[GGA-PBE] hexagonal MgCsCl3 (P6_3/mmc), under biaxial strain of -2.4% in the (0001) plane: lattice constant a = 7.268 Å, unit cell dimension c = 6.284 Å, mass per unit volume = 3.045 g cm⁻³, average nearest-neighbor distance = 2.739 Å, shortest center-to-vertex distance in the Cs coordination polyhedron = 3.637 Å, first-shell Cs bond distance (max.) = 3.855 Å; vs lab value: unstrained MgCsCl3 (P63/mmc): a = 7.26, c = 6.18 Å (single crystal, single-crystal X-ray diffraction); unstrained MgCsCl3 (hexagonal, CsNiCl3 type, P63/mmc): density 3.09 g/cm³ (single crystal, X-ray density)